Calculated properties

Crystal; Space group; Case; Method; Remark; Result; experiment
Cs2Zn3Cd5P2As4; Fmm2; -; PBEsol; -; E_form -0.21 eV/atom; -
(1 1 0)-oriented tetragonal Ca2Mg3La surface; P4/mmm; 11.0 Å film; HSE12s; -; calculated bandgap energy 0.00 eV; -
HfCuGaAl; Pmmm; Au substituting for Ga, 1 in 8; N12; -; D(E) averaged from about 0.4 eV below to about 0.4 eV above EF 0.401 states/eV per atom; -
K2MgSnTe4; I-42m; (100) surface, 17.1 Å film; PBEsol+D3(BJ); -; electron affinity (EA) 4.32 eV; -
trigonal Zr3Fe2Cu2P4; P-3m1; -; SOGGA11; -; D(E) averaged from about 0.4 eV below to about 0.4 eV above EF 0.580 states/eV per atom; -
BiAlO3; -; (100)-oriented film, about 8 Å thick (on the ordered crystal's own axes), with Sc for the outermost Bi; PBEsol; -; calculated bandgap energy 2.67 eV; -
(0 0 1)-oriented orthorhombic Mg2LaY2 surface; Cmcm; 5.5 Å film; PBEsol; -; work function 3.39 eV; -
tetragonal Cs4CrSe4; I-42m; -; vdW-DF2; doubtful: it includes the strain energy of another functional's geometry; E_form -1.09 eV/atom; -
orthorhombic BaScAuTe3; Cmcm; substitutional S on the Te site (3-fold site), 1 in 18; PBEsol; -; substitutional energy -0.60 eV; -
SiO2; Ama2; P substituting for O (site 3 of 3), 1 in 24; HSE06; -; "calculated widest gap in the density of states around EF 2.900 eV; calculated E_LUMO − E_HOMO 2.900 eV; net spin magnetisation per cell 1 Bohr magnetons; maximum spin magnetic moment on a single atom 0.444 Bohr magnetons"; undoped SiO2 (phase not stated): band gap = 9.0 eV (indirect)
Pd8Cu2In; C2/m; (100) surface, 13.2 Å film; SOGGA; -; work function 4.81 eV; -
monoclinic ordered Ge0.9Si0.1; Cm; substitutional In on the Ge site (site 4 of 9), 1 in 45; r²SCAN; -; "cell parameter a 13.29 Å; b 4.006 Å; unit-cell edge length c 9.806 Å; ⟨dNN⟩ (dopant site, 4-fold coordination) 2.573 Å; relative change in mean atomic volume 0.934 %"; -
UFeSi; Pnma; (010) surface, 5.8 Å film; SOGGA; doubtful: it includes the strain energy of another functional's geometry; surface energy per unit area 2.32 J m⁻²; -
monoclinic In4Ga3AlAs8; Pm; neutral In vacancy (site 1 of 4), 32-atom cell, from the pure elements; r²SCAN; doubtful; energy of formation 3.72 eV; -
HfIr4Al3; P4/mmm; neutral Al-on-Hf antisite, 32-atom cell, from the pure elements; HSE06; doubtful: it includes the strain energy of another functional's geometry; energy of formation 0.52 eV; -
monoclinic Ag2Hg4InGaSe8; Pm; -; HSE06; doubtful: it includes the strain energy of another functional's geometry; energy relative to the composition-weighted average of AgHg2InSe4 and AgHg2GaSe4 in their Ama2 forms 2.451 meV per atom; -
(10-10)-oriented hexagonal TaRu5 surface; P-62m; 4.1 Å film; r²SCAN; -; D(E) averaged from about 0.2 eV below to about 0.2 eV above EF 1.177 states/eV per atom; -
A15 V3Pt; -; -; r2SCAN+rVV10; -; D(E) averaged from about 0.4 eV below to about 0.4 eV above EF 1.142 states/eV per atom; -
gahnite (zinc aluminate); -; substitutional Cr on the Al site, 1 in 8; PBEsol; -; substitutional energy 2.87 eV; -
tetragonal TiPd14Sn; P4/mmm; neutral Ti antisite on the Pd site (site 3 of 5), 32-atom cell; rev-vdW-DF2; -; D(E) averaged from about 0.4 eV below to about 0.4 eV above EF 0.888 states/eV per atom; -
(11-20)-oriented rhombohedral Ba2SrAg surface; R3m; 9.0 Å film; r²SCAN; -; D(E) averaged from about 0.2 eV below to about 0.2 eV above EF 1.413 states/eV per atom; -
orthorhombic MoPt2Ge3; Pmc21; -; SOGGA; -; D(E) averaged from about 0.4 eV below to about 0.4 eV above EF 0.264 states/eV per atom; -
(1 0 0)-oriented monoclinic ordered In0.5Al0.5S surface; C2; 5.0 Å film; HSEsol; -; calculated bandgap energy 3.41 eV; -
hexagonal Ti4SiC2Sb; P-6m2; neutral Ti antisite on the Sb site, 32-atom cell, from the pure elements; PET-OMat-S (machine-learned potential); -; energy of formation 0.17 eV; -
(1 0 0)-oriented tetragonal InAl2As2Sb surface; I-4m2; 6.3 Å film; r²SCAN; -; calculated bandgap energy 0.36 eV; -
Mg6AuBi2; P-62m; neutral Au-on-Bi antisite, 27-atom cell; mBEEF; -; D(E) averaged from about 0.4 eV below to about 0.4 eV above EF 0.321 states/eV per atom; -
GaN; -; (110) film, about 8 Å thick; r²SCAN; -; work function 4.79 eV; -
orthorhombic perovskite yttrium indium oxide; -; -; DD-r2SCANH; -; "calculated widest gap in the density of states around EF 5.383 eV; calculated E_LUMO − E_HOMO 5.383 eV"; YInO3 (P63cm): band gap = 3.8 eV (powder, diffuse reflectance edge)
cubic NbVW2; F-43m; neutral vanadium vacancy, 32-atom cell, from the pure elements; TM; doubtful: it includes the strain energy of another functional's geometry; energy of formation 3.65 eV; -
trigonal HfTi4Se5Te5; P3m1; neutral Ti vacancy (site 2 of 4), 45-atom cell, from the pure elements; HSE06+D3(BJ); doubtful: it includes the strain energy of another functional's geometry; energy of formation 7.35 eV; -
(1 1 0)-oriented cubic LaYInGa surface; F-43m; 5.3 Å film; MACE-MPA-0 (machine-learned potential); -; surface energy per unit area 0.75 J m⁻²; -
chalcopyrite CuGaS2; I-42d; -; GW (G0W0 from PBE); -; "calculated widest gap in the density of states around EF 1.683 eV; calculated E_LUMO − E_HOMO 1.683 eV"; band gap = 2.43 eV (chalcopyrite, 300 K)